DFT results

formula, space group, case, expt., method, remark, result
Cr2Mn2Ge2N, I-4m2, -, -, r2SCAN+rVV10, -, shear modulus 35 GPa; E-modulus 93 GPa
Ba1 Ga2 Se4, "I422, no. 97", -, -, HSE, -, theoretical direct band gap 2.99 eV
Al1 K1 Te2, "I-42d, no. 122", -, -, HSEsol, -, magnetic moment per atom 0.0 μ_B/atom
Li3 O8 V5, "R-3m, no. 166", -, -, r2SCAN+U, the magnetic order is undecided, magnetic moment per atom 0.1 μ_B/atom
KTiO(BO3), P3, -, -, GGA-PBE, -, cell volume per atom 14 Å³ per atom
RaAlSiH, P63mc, -, -, r2SCANh, -, formation energy -0.4 eV per atom
Fe5 Ni1 O8, "C2/m, no. 12", -, -, r2SCAN+U, -, theoretical band gap 0.5 eV
SrMnF6, R-3m, -, -, r²SCAN, -, formation energy -3.3 eV per atom
iron(III) oxyhydroxide (FeO(OH)), "P2_1/c, no. 14", -, -, a study of an altermagnet's splitting in HSE06 (with r2SCAN+U's k-mesh correction), -, HSE06 mean altermagnetic band splitting 0.067 eV
Cs1 Na1 Se3 Zr1, "Cmcm, no. 63", -, -, r²SCAN, -, cell volume per atom 30 Å³ per atom
LiAuI4, P-1, -, LiAuI4 (P21/c): volume = 33.09 Å³/atom (diffraction), r2SCAN+rVV10, -, cell volume per atom 34 Å³ per atom
Y3Ir, Pnma, -, -, r²SCAN, -, D_calc 7.01 g cm⁻³; decomposition energy ΔEd (compound minus competing phases) 2 meV per atom; cohesive energy (E_coh) 5.47 eV per atom; electronic density of states at the Fermi level N(EF) 0.97 per eV per atom
Pb2CdO2Br2, C2/m, -, -, DD-r2SCANH with spin-orbit coupling, -, DD-r2SCANH minimum direct gap minus fundamental gap 0.19 eV
potassium chlorate(V) phase II, -, -, KClO3 (P21/m): formation enthalpy = -397.73 kJ/mol (298.15 K), the RPA on formation and cohesion (on PBEsol's orbitals), -, cohesive energy in the random-phase approximation 2.53 eV per atom; E_f (RPA) -0.71 eV per atom
KMn4AsTe3, Amm2, -, -, r2SCAN+rVV10, -, magnetic moment per atom 0.0 μ_B/atom
In2 La1 Ni2, "I4/mmm, no. 139", -, -, r²SCAN, -, cell volume per atom 21 Å³ per atom
platinic oxide (PtO2), "I4/m, no. 87", -, PtO2 (phase not stated): density = 10200 kg/m³ (298 K), r2SCAN+rVV10, -, D_calc 9.48 g cm⁻³; decomposition energy ΔEd (compound minus competing phases) 92 meV per atom; cohesive energy (E_coh) 4.52 eV per atom
LaBiOS2, P4/nmm, -, -, GGA-PBE, -, formation energy -1.8 eV per atom
yttrium orthotantalate (YTaO4), "I4_1/amd, no. 141", -, YTaO4 (phase not stated): density = 7.5 g/cm³ (Nb-activated phosphor), GGA-PBE, -, D_calc 6.19 g cm⁻³; decomposition energy ΔEd (compound minus competing phases) 99 meV per atom; cohesive energy (E_coh) 7.30 eV per atom
Cu2 Se3 Si1, "Cc, no. 9", -, "density = 5.15 g/cm³ (β, monoclinic)", r2SCAN+rVV10, -, D_calc 5.32 g cm⁻³; decomposition energy ΔEd (compound minus competing phases) 17 meV per atom; cohesive energy (E_coh) 3.87 eV per atom
Mg1 Mn1 O6 Y2, "P2_1/c, no. 14", -, -, GGA-PBE, -, K0 164 GPa
Hg1 Mg1 S4 Si1, "I-4, no. 82", -, -, r2SCAN+rVV10, -, cell volume per atom 24 Å³ per atom
dirubidium tungstate (Rb2WO4), "Fd-3m, no. 227", -, -, GGA-PBE, -, D_calc 4.82 g cm⁻³; decomposition energy ΔEd (compound minus competing phases) 60 meV per atom; cohesive energy (E_coh) 5.36 eV per atom
barium manganese arsenide (BaMn2As2), "I4/mmm, no. 139", -, -, GGA-PBE, -, D_calc 5.89 g cm⁻³; decomposition energy ΔEd (compound minus competing phases) -112 meV per atom; cohesive energy (E_coh) 3.79 eV per atom
Mn1 Ni6 V1, "Fm-3m, no. 225", -, -, r2SCAN+rVV10, -, largest local moment 3.61 μ_B; saturation magnetization 0.66 T; unsigned degree of spin polarisation at EF 13 %; ferromagnetic stabilization energy relative to the lowest competing magnetic order 36 meV per magnetic atom
Na3 Ni2 O6 Sb1, "Fddd, no. 70", -, -, r²SCAN, -, D_calc 5.26 g cm⁻³; decomposition energy ΔEd (compound minus competing phases) 18 meV per atom; cohesive energy (E_coh) 4.31 eV per atom
Ba1 N8 O1 Si6, "Imm2, no. 44", -, -, DD-r2SCANH with spin-orbit coupling, -, theoretical band gap 6.7 eV
HgCdTe2, Pmn21, -, -, r2SCAN+rVV10, -, magnetic moment per atom 0.0 μ_B/atom
Ce1 Co1 Li1, "Pnma, no. 62", -, -, r²SCAN, -, cell volume per atom 18 Å³ per atom
Na1 Nb1 Se2, "P6_3/mmc, no. 194", compare: elements, volume = 20.10 Å³/atom (diffraction), GGA-PBEsol, -, PBEsol equilibrium volume 19.94 Å³ per atom; E_form at the PBEsol level -1.056 eV per atom
Ga1 Nb1 Zr1, "I4/mmm, no. 139", no spin, -, r²SCAN, -, D_calc 7.44 g cm⁻³; cohesive energy (E_coh) 5.50 eV per atom; electronic density of states at the Fermi level N(EF) 0.86 per eV per atom
Al1 Pr2 Sb4, "P-4m2, no. 115", -, -, r2SCAN+rVV10, -, D_calc 6.57 g cm⁻³; electronic density of states at the Fermi level N(EF) 0.252 per eV per atom